Crystal & Symmetry & Case & expt. & Method & Remark & Result \\
\hline
K$_{2}$CuVS$_{4}$(100) slab & Fddd & film thickness 6.7 Å & - & r2SCAN+rVV10 & - & maximum local spin moment 1.951 μB \\
OsClBr3 & Cc & - & - & mBEEF & - & maximum local spin moment 1.401 μB \\
CuC$_{4}$N$_{2}$H$_{4}$Cl$_{2}$ & - & two-dimensional crystal & - & PBEsol+SOC & - & maximum local spin moment 0.512 μB; maximum absolute local orbital moment 0.020 μB \\
VTaO4 & C2/m & - & - & DFT (PBEsol) & doubtful: it relaxed to a cell whose proportions differ from the given one's by over 8% & maximum local spin moment 1.454 μB \\
K$_{2}$AgSb & Cmcm & point defect Se$_{\mathrm{Sb}}$, Se doping level: 12.5% & - & TASK & - & maximum local spin moment 0.056 μB \\
KVSe$_{2}$(11$\bar{2}$0) slab & P6$_{3}$/mmc & film thickness 3.5 Å & - & DFT (PBEsol) & - & maximum local spin moment 1.745 μB \\
MgNi2O4 & Cmcm & - & - & HSE06 hybrid DFT & - & maximum local spin moment 0.980 μB \\
BaNiF$_{4}$ (barium nickel fluoride) & Cmc2$_{1}$ & (010) face, film thickness 21.6 Å & - & r2SCAN meta-GGA & - & maximum local spin moment 1.770 μB \\
VAlF$_{5}$(001) slab & Immm & film thickness 7.6 Å & - & r2SCAN meta-GGA & - & maximum local spin moment 2.356 μB \\
manganous carbonate & P2/c, #13 & - & MnCO3 (calcite, R-3c): ordered moment = 5 μB (for Mn) & PBEsol+U & not the ground state & maximum local spin moment 4.661 μB \\
MnBr$_{2}$ (manganese(II) bromide) & P6$_{3}$mc & two-dimensional crystal, 1-layer & - & PBEsol+SOC & - & maximum local spin moment 4.413 μB; maximum absolute local orbital moment 0.010 μB \\
calcite-type iron borate & - & - & ordered moment = 4.7 μB (for Fe, 77 K) & DFT (PBEsol) & - & maximum local spin moment 3.805 μB \\
fluorite-type vanadium dihydride & - & point defect O$_{\mathrm{i}}^{0}$, 24-atom supercell & - & r2SCAN meta-GGA & doubtful: the result may have an error that comes from the set-up or the analysis & maximum local spin moment 1.214 μB \\
BaSrCuSi$_{2}$O$_{7}$ & P2$_{1}$ & - & - & r2SCAN+D4 & - & maximum local spin moment 0.702 μB; enthalpy of mixing ΔH$_{mix}$ from the P$\bar{4}$21m end members Ba$_{2}$CuSi$_{2}$O$_{7}$ and Sr$_{2}$CuSi$_{2}$O$_{7}$ -1.123 meV per atom \\
FeTa$_{2}$O$_{6}$ (iron(II) tantalate) & C2/m & - & FeTa2O6 (P42/mnm): ordered moment = 4.08 μB (for Fe) & HSE06 hybrid DFT & - & maximum local spin moment 3.573 μB \\
InGaZnO4 & R3m & Ir substituting for Ga, 1 in 4 & - & optB88-vdW & doubtful: differences from other cells or methods may come from unequal k-meshes, smearings or other settings & maximum local spin moment 1.367 μB \\
Fr4TeO5 & I4 & Ta substituting for Te, 1 in 4 & - & r2SCAN meta-GGA & doubtful: the cell's symmetry or starting geometry may have kept it from a lower structure & maximum local spin moment 0.257 μB \\
BaMnFeAs$_{2}$ & I$\bar{4}$m2 & point defect Cd$_{\mathrm{Mn}}$, 1/5 substitution & - & r2SCAN meta-GGA & - & maximum local spin moment 3.888 μB \\
Hf$_{3}$VO$_{8}$ & C2/m & - & - & r2SCAN meta-GGA & - & maximum local spin moment 0.882 μB \\
V$_{5}$S$_{8}$ (pentavanadium octasulfide) & C2/m & - & ordered moment = 1.5 μB (for V, neutron diffraction) & DFT-LDA & doubtful: the moment doesn't fit the electron count, so bands are partly filled on this k-mesh & maximum local spin moment 1.934 μB \\
ordered Ga$_{0.25}$Al$_{0.75}$As & P3m1 & point defect Ga$_{\mathrm{As}}^{0}$ (site 4 of 4), 32-atom supercell & - & mBJ & - & maximum local spin moment 0.000 μB \\
SrAgCrTe3 & P21/m & (001) surface, 9.4 Å film & - & DFT (PBEsol) & - & maximum local spin moment 3.236 μB \\
Bi$_{2}$O$_{2}$Se (bismuth oxyselenide) & I4/mmm & point defect Re$_{\mathrm{Bi}}$, 1/18 substitution & - & r2SCANh & doubtful: the result may have an error that comes from the set-up or the analysis & maximum local spin moment 1.065 μB \\
trirutile-type nickel tantalate(001) slab & - & film thickness 18.0 Å & - & WC & - & maximum local spin moment 1.608 μB \\